{"compound": "HfZrTiVS₈", "space_group": "P2/m", "system": "at the lattice parameters of HfZrTiSnS₈", "method": "rev-vdW-DF2", "DOS within ~0.4 eV of EF [states/eV per atom]": 0.347, "degree of spin polarisation around EF [%]": 69.81, "highest spin moment of any atom [Bohr magnetons]": 1.114}
{"compound": "Sr₂TeCl₂", "space_group": "R3̄m", "method": "HSE06+D3", "mean atomic volume [Å³/atom]": 34}
{"compound": "MoRu2B4", "space_group": "Immm", "method": "LDA", "DOS within ~0.2 eV of EF [states/eV per atom]": 0.461}
{"compound": "SnPb₂STe₂", "space_group": "C2/m", "method": "r2SCAN", "mean atomic volume [Å³/atom]": 31}
{"compound": "LuHBrI", "space_group": "P-3m1", "system": "P-3m1 order with 25% unlike pairs", "method": "r2SCAN", "remark": "doubtful: it includes the strain energy of another functional's geometry", "total energy with respect to the P3̄m1 configuration with 10% unlike-atom pairs [meV/atom]": 0.072}
{"compound": "Ti4MoRu3", "space_group": "P4/mmm", "method": "WC", "DOS within ~0.2 eV of EF [states/eV per atom]": 0.623}
{"compound": "MnCoAl", "space_group": "I4mm", "method": "PBEsol", "elastic constant C12 [GPa]": 83.06, "elastic constant C13 [GPa]": 143.9, "elastic constant C33 [GPa]": 208.6, "elastic constant C44 [GPa]": 139.6, "highest spin moment of any atom [Bohr magnetons]": 2.030, "E_MAE (easy axis > 0) [meV/atom]": 0.145}
{"compound": "Nb₄W₂CoCu", "space_group": "R3̄m", "method": "r2SCAN", "theoretical Eg [eV]": 0.0}
{"compound": "Sc₄As₃S", "space_group": "Cmmm", "method": "SevenNet-l3i5 (machine-learned potential)", "incompressibility [GPa]": 80}
{"compound": "IrAl₂", "space_group": "Fm3̄m", "method": "r2SCAN", "density ρ [g/cm³]": 8.165, "mean nearest-neighbour distance [Å]": 2.533, "lattice parameter a [Å]": 5.851, "average distance from the Ir site to its 8 nearest neighbors [Å]": 2.533}
{"compound": "In₂Ga₂N₃As", "space_group": "P3m1", "method": "PBEsol", "DOS within ~0.2 eV of EF [states/eV per atom]": 0.097}
{"compound": "MgGeIn₂Sb₂O₈", "space_group": "Cm", "method": "r2SCAN", "remark": "doubtful", "hole eff. mass (directional harmonic avg.) [m0]": 2.600}
{"compound": "Fe3PtO", "space_group": "Pm-3m", "system": "spins parallel", "method": "vdW-DF2", "DOS within ~0.2 eV of EF [states/eV per atom]": 1.015, "degree of spin polarisation around EF [%]": -73.74, "highest spin moment of any atom [Bohr magnetons]": 2.600}
{"compound": "Sc₄SiGeO₁₀", "space_group": "I4̄m2", "system": "+4.5% [110]/[001] shear strain", "method": "r2SCAN", "energy relative to the unstrained structure [meV/atom]": 7.161, "shear stress component [GPa]": 3.967}
{"compound": "Zr5NbC2As2", "space_group": "Amm2", "system": "on the lattice of Ti5NbC2As2", "method": "r2SCAN", "remark": "doubtful", "DOS within ~0.2 eV of EF [states/eV per atom]": 0.291}
{"compound": "TaZnAl₂", "space_group": "I4̄m2", "method": "r2SCAN", "polycrystalline longitudinal sound velocity [km s⁻¹]": 5.689, "vt (polycrystal) [km s⁻¹]": 3.380, "Debye temperature (elastic) [K]": 447.2}
{"compound": "GeH3Cl", "space_group": "Cmc21", "system": "at 1 GPa", "method": "HSE06+D3", "average electron effective mass [m0]": 0.53}
{"compound": "MnGaO₃", "space_group": "P6₃/mmc", "method": "r2SCAN", "reflectivity at 589 nm [%]": 19.08, "refractive index at a wavelength of 589 nm": 2.530, "k at 589 nm": 0.211, "refractive index at a wavelength of 193 nm": 1.662, "k at 193 nm": 0.861}
{"compound": "GaAl5P5As", "space_group": "P3m1", "method": "PET-OMat-S (machine-learned potential)", "mean atomic volume [Å³/atom]": 21}
{"compound": "Re₃Si", "space_group": "Fm3̄m", "method": "SevenNet-l3i5 (machine-learned potential)", "incompressibility [GPa]": 270}
{"compound": "Cr3Fe", "space_group": "Cmcm", "method": "PET-OMat-S (machine-learned potential)", "formation energy from the elements [eV/atom]": 0.1}
{"compound": "RhPd₃", "space_group": "Pmmm", "method": "PBEsol+SOC", "remark": "doubtful", "DOS within ~0.2 eV of EF [states/eV per atom]": 1.868, "highest spin moment of any atom [Bohr magnetons]": 0.360}
{"compound": "AgAlSTe", "space_group": "P1", "system": "P1 site ordering, fraction of unlike pairs = 58%", "method": "HSE06@PBE", "theoretical Eg [eV]": 1.9}
{"compound": "HfRu₂Cu", "space_group": "P4/mmm", "method": "LDA", "mean atomic volume [Å³/atom]": 14}
{"compound": "CaNi₂Pd₂In₆", "space_group": "Amm2", "method": "PBEsol", "lowest q = 0 optical phonon frequency ν_opt (minus sign if imaginary) [cm^-1]": 66.94}
{"compound": "C8H6O4S2W", "space_group": "P-1", "system": "at 2 GPa", "experimental value": "C8H6O4S2W (P-1) at ambient pressure: volume = 13.60 Å³/atom (100 K, diffraction)", "method": "HSE06+D3", "mean atomic volume [Å³/atom]": 12}
{"compound": "V₂MoSn", "space_group": "Ama2", "method": "SevenNet-0 (machine-learned potential)", "incompressibility [GPa]": 179}
{"compound": "Pb₂Ge₃O₈", "space_group": "C2/m", "method": "SevenNet-l3i5 (machine-learned potential)", "lowest q = 0 optical phonon frequency ν_opt (minus sign if imaginary) [cm^-1]": 73.14}
{"compound": "Sc₄BiTe₃", "space_group": "Pmmm", "method": "vdW-DF3-opt1", "DOS within ~0.2 eV of EF [states/eV per atom]": 0.704}
{"compound": "In₂AlP₂As", "space_group": "P3m1", "method": "r2SCAN", "median optical excitation energy [eV]": 4.531}
{"compound": "TiTa₂Mo", "space_group": "Immm", "method": "EAM (force field)", "incompressibility [GPa]": 178}
{"compound": "W₃NbSi₈", "space_group": "Cmmm", "method": "MACE-MPA-0 (machine-learned potential)", "lowest q = 0 optical phonon frequency ν_opt (minus sign if imaginary) [cm^-1]": 114.4}